{"compound": "Ba2Ru3Zn14", "space_group": "R-3m", "method": "r2SCAN", "largest atomic magnetic moment [μ_B]": 0.48, "spontaneous magnetization [T]": 0.08, "absolute value of the spin polarization at EF [%]": 3, "energetic preference for ferromagnetism over the lowest-lying alternative ordering [meV per magnetic atom]": 14}
{"compound": "LiThFeH5", "space_group": "Imm2, #44", "method": "HSE06 with spin-orbit coupling", "HSE06 direct–fundamental gap difference including SOC [eV]": 0.27, "decrease in the HSE06 bandgap on including SOC [eV]": 0.09}
{"compound": "LiBe2(BO3)F2", "space_group": "C2, #5", "method": "r2SCAN", "atomic volume [A^3/atom]": 10.6}
{"compound": "SiB3", "space_group": "P2/m, #10", "system": "start: r²SCAN", "method": "GW (G0W0@r2SCAN)", "theoretical band gap [eV]": 2.27, "lab value": "SiB3 (Imma): band gap 2.0 eV (diffuse reflectance)"}
{"compound": "Rb2LiGdCl6", "space_group": "Fm-3m, #225", "method": "r2SCAN+rVV10", "remark": "the crystal is unstable", "ΔE_hydrolysis (to HCl) [eV per H₂O]": 0.06}
{"compound": "NbVOF5", "space_group": "I4mm, #107", "method": "r2SCAN+U", "largest atomic magnetic moment [μ_B]": 2.08, "spontaneous magnetization [T]": 0.00, "energetic preference for ferromagnetism over the lowest-lying alternative ordering [meV per magnetic atom]": -11}
{"compound": "Ta2BSe2", "space_group": "P-3m1, #164", "method": "the learned potential PET-MAD, at its own relaxed structure and not DFT's", "volume after relaxation with a machine learning potential [A^3/atom]": 18.24, "MLIP formation energy (MLIP-relaxed structures) [eV/atom]": -0.914, "ΔE_MLIP vs. competing phases (all phases MLIP-relaxed) [meV atom⁻¹]": 0.0}
{"compound": "Bi2AuO2I3", "space_group": "Cmme", "method": "r2SCAN+rVV10", "enthalpy of formation [eV/atom]": -0.82}
{"compound": "K3PS4", "space_group": "I-43m", "method": "r2SCAN", "net magnetization [μB per atom]": 0.00}
{"compound": "NaAg2AlF6", "space_group": "R-3, #148", "method": "r2SCAN", "theoretical band gap [eV]": 2.91}
{"compound": "Pt4Sb2Te2Cl", "space_group": "P2/m", "method": "r2SCAN", "atomic volume [A^3/atom]": 27.1}
{"compound": "Sc2TiFeIr4B2", "space_group": "P4/mbm, #127", "method": "r2SCAN", "mass density [g/cc]": 12.56, "E_compound − E_competing phases [meV atom⁻¹]": -1, "E_coh [eV/atom]": 6.74, "DOS(EF) [per eV per atom]": 0.08}
{"compound": "Ta5MoB4", "space_group": "Pmmm, #47", "method": "PBE", "atomic volume [A^3/atom]": 12.6}
{"compound": "B2H5Cl", "space_group": "P21/m, #11", "method": "r2SCAN+D4", "theoretical direct band gap [eV]": 5.38}
{"compound": "MgV2F6", "space_group": "P21, #4", "method": "r2SCAN+U", "enthalpy of formation [eV/atom]": -3.24}
{"compound": "NbOF3", "space_group": "Cmcm, #63", "method": "HSE06", "theoretical band gap [eV]": 4.04}